First-principles data

## In5P2As2Sb (Imm2, orthorhombic)
PET-MAD-S 1.6 (machine-learned potential) results
remark: without LO-TO splitting
highest zone-center phonon frequency: 305 cm-1

## GeS, two-dimensional (2D) nanosheet, uniaxial ΔL/L_0 = +1.2% along the in-plane direction orthogonal to a shortest lattice vector
DFT-LDA results
remark: without LO-TO splitting
highest zone-center phonon frequency: 332 cm-1

## SnS, two-dimensional (2D) nanosheet, in-plane strain: -1.5%, biaxial
r2SCAN meta-GGA results
remark: doubtful: it relaxed to a cell whose proportions differ from the given one's by over 8%; without LO-TO splitting
highest zone-center phonon frequency: 313 cm-1

## Co5Cu (P-3m1, trigonal)
MACE-MPA-0 (machine-learned potential) results
remark: without LO-TO splitting
highest zone-center phonon frequency: 242 cm-1

## SiH (P-3m1, trigonal), biaxially strained by -1% in the (0001) plane
rev-vdW-DF2 results
remark: without LO-TO splitting
highest zone-center phonon frequency: 2122 cm-1

## Al4NP2As (R3m, rhombohedral)
DFT (PBE) results
remark: without LO-TO splitting
highest zone-center phonon frequency: 663 cm-1

## InGa2As3 (Imm2), +1% biaxial strain in the (010) plane
DFT (PBEsol) results
remark: without LO-TO splitting
highest zone-center phonon frequency: 253 cm-1

## TiWC (P3m1)
r2SCAN meta-GGA results
remark: without LO-TO splitting
highest zone-center phonon frequency: 677 cm-1

## Si2N2O (Cmc2_1, orthorhombic), uniaxially strained by +2% along [100], zero transverse strain
DFT-LDA results
remark: without LO-TO splitting
highest zone-center phonon frequency: 1046 cm-1

## MgHgSeTe (P3m1, trigonal)
r2SCAN meta-GGA results
remark: without LO-TO splitting
highest zone-center phonon frequency: 285 cm-1

## Ga2PAs (Cm, monoclinic)
DFT (PBE) results
remark: without LO-TO splitting
highest zone-center phonon frequency: 348 cm-1

## Ru2RhNiAl4 (R-3m, rhombohedral)
PET-OMat-S (machine-learned potential) results
remark: without LO-TO splitting
highest zone-center phonon frequency: 345 cm-1

## CoV2 (Fm-3m, cubic)
optB88-vdW results
remark: without LO-TO splitting
highest zone-center phonon frequency: 256 cm-1

## Ti3AlSi (Pm-3m, cubic)
MACE-MPA-0 (machine-learned potential) results
remark: without LO-TO splitting
highest zone-center phonon frequency: 583 cm-1

## NbWO5 (I4mm)
MACE-MPA-0 (machine-learned potential) results
remark: without LO-TO splitting
highest zone-center phonon frequency: 848 cm-1

## hexagonal BN
rev-vdW-DF2 results
remark: without LO-TO splitting
highest zone-center phonon frequency: 1346 cm-1
experimental value: highest zone-centre phonon = 1365 cm⁻¹ (hexagonal layered (h-BN), powder, Raman spectroscopy)

## YSbI6 (R3, rhombohedral)
PET-MAD-S 1.6+D3(BJ) (machine-learned potential) results
remark: without LO-TO splitting
highest zone-center phonon frequency: 175 cm-1

## CdSc2SnO6 (P-6m2, hexagonal)
MACE-MPA-0 (machine-learned potential) results
remark: without LO-TO splitting
highest zone-center phonon frequency: 606 cm-1

## InGa4Sb5 (I-4m2, tetragonal)
PET-OMAD-S+D3(BJ) (machine-learned potential) results
remark: without LO-TO splitting
highest zone-center phonon frequency: 224 cm-1

## YScInN3 (I4mm, tetragonal), biaxially strained by +2% in the (100) plane
DFT (PBEsol) results
remark: without LO-TO splitting
highest zone-center phonon frequency: 554 cm-1

## GaAlN2 (P4/mmm, tetragonal), biaxially strained by -1.6% in the (001) plane
DFT (PBEsol) results
remark: without LO-TO splitting
highest zone-center phonon frequency: 625 cm-1

## YAgO2 (P63/mmc), +3.6% biaxial strain in the (0001) plane
DFT (PBE) results
remark: without LO-TO splitting
highest zone-center phonon frequency: 611 cm-1

## Cu2AuCl3 (P-3m1)
PET-OMAD-S (machine-learned potential) results
remark: without LO-TO splitting
highest zone-center phonon frequency: 211 cm-1

## CsTlBrF2 (Imm2, orthorhombic)
PET-MAD-S 1.6 (machine-learned potential) results
remark: without LO-TO splitting
highest zone-center phonon frequency: 381 cm-1

## half-Heusler TaFeSb (F-43m)
DFT (PBE) results
remark: without LO-TO splitting
highest zone-center phonon frequency: 265 cm-1

## ScInN2 (P-3m1)
PET-OMat-S (machine-learned potential) results
remark: without LO-TO splitting
highest zone-center phonon frequency: 607 cm-1

## Y2Sc2AlN5 (R3m, rhombohedral)
SevenNet-l3i5 (machine-learned potential) results
remark: without LO-TO splitting
highest zone-center phonon frequency: 673 cm-1

## cubic SrF2
DFT (PBE) results
remark: without LO-TO splitting
highest zone-center phonon frequency: 272 cm-1
experimental value: highest zone-centre phonon = 383 cm⁻¹ (fluorite, 300 K)

## rock-salt TlBr (Fm-3m)
DFT (PBE) results
remark: without LO-TO splitting
highest zone-center phonon frequency: 47 cm-1
experimental value: TlBr (Pm-3m): zone-centre TO phonon = 43 cm⁻¹ (infrared reflectivity oscillator fit)

## NaCl-type InTe, biaxially strained by +0.5% in the (001) plane
DFT (PBE) results
remark: without LO-TO splitting
highest zone-center phonon frequency: 83 cm-1

## ZrSnSi2O8 (Immm, orthorhombic)
rigid-ion Morse (force field) results
remark: without LO-TO splitting
highest zone-center phonon frequency: 1010 cm-1

## SnCSi6 (R3m, rhombohedral)
MACE-MPA-0 (machine-learned potential) results
remark: without LO-TO splitting
highest zone-center phonon frequency: 518 cm-1